Calculated properties

When NaGeON [Pna2₁] is calculated with HSE06, the average volume per atom is 13.0 Å³ per atom.
We ran r²SCAN+rVV10 on Cd₁₀Ag₂Ca [Fmmm] and found that its average volume per atom is 21.3 Å³ per atom.
When Ta₃Mn₂S₆ [C222₁] is calculated with r²SCAN+rVV10, the average volume per atom is 16.7 Å³ per atom.
When ordered Hf₀.₇₅Zr₀.₂₅O₂ [P1] is calculated with r2SCAN, the average volume per atom is 11.6 Å³ per atom.
When Ti2VSn2C2 [P-3m1] is calculated with r2SCAN, the average volume per atom is 14.6 Å³ per atom.
When NiCoB [P4/mbm] is calculated with r2SCAN, the average volume per atom is 8.6 Å³ per atom.
We ran r2SCAN on Al₂CS [I4̄2d] and found that its average volume per atom is 15.2 Å³ per atom.
We ran r2SCAN on Bi₂Sn₈HgIr₉ [R3̄m] and found that its average volume per atom is 21.0 Å³ per atom.
Experiment gives Cu2MgY2 (P4/mbm) a volume of 21.76 Å³/atom (diffraction). When Cu₂MgY₂ [P4/mbm] is calculated with r2SCAN, the average volume per atom is 21.6 Å³ per atom.
In the lab, Au (Fm-3m) shows a volume of 16.88 Å³/atom (293 K, diffraction). We ran r²SCAN+rVV10 on Au [P6₃/mmc] and found that its average volume per atom is 19.0 Å³ per atom.
We ran r2SCAN on Sc₁₄Rb₄Se₁₄S₇ [R3] and found that its average volume per atom is 25.7 Å³ per atom.
Experiment gives PbO (P4/nmm) a volume of 19.83 Å³/atom (295 K, diffraction). We ran HSE06 on PbO [I4₁/a] and found that its average volume per atom is 25.3 Å³ per atom.
We ran r²SCAN+U on Rb2CoTe3O12 [C2/m] and found that its average volume per atom is 16.2 Å³ per atom.
We ran HSE06+D3 on ordered BSe₀.₅S₀.₅ [R3m] and found that its average volume per atom is 14.3 Å³ per atom.
When Bi₂Ba₂O₅ [Pbam] is calculated with r²SCAN+U, the average volume per atom is 18.1 Å³ per atom.
We ran r2SCAN on CuGePSe [R3m] and found that its average volume per atom is 20.3 Å³ per atom.
When AuCa2N (Cmcm) is measured, the volume is 19.89 Å³/atom (diffraction). When AuCa₂N [Cmcm] is calculated with r²SCAN+rVV10, the average volume per atom is 19.4 Å³ per atom.
We ran r2SCAN on NiBaSi [P2₁3] and found that its average volume per atom is 22.6 Å³ per atom.
We ran r²SCAN+rVV10 on Sn₂CdMgAs₄ [I4̄] and found that its average volume per atom is 27.6 Å³ per atom.
We ran r²SCAN+rVV10 on BaSe₃S₄ [P3] and found that its average volume per atom is 27.8 Å³ per atom.
We ran r2SCAN on TiZr₄C₂N₃ [C2/m] and found that its average volume per atom is 12.0 Å³ per atom.
We ran r2SCAN on Al₂Ga₂Zn₃Th₆Si₇ [P3m1] and found that its average volume per atom is 21.2 Å³ per atom.
When Hf4B2AsTe [Pmma] is calculated with r2SCAN, the average volume per atom is 17.8 Å³ per atom.
We ran r2SCAN on Zr₂Hf₄Rb₂C₃O₆ [P2₁/c] and found that its average volume per atom is 15.2 Å³ per atom.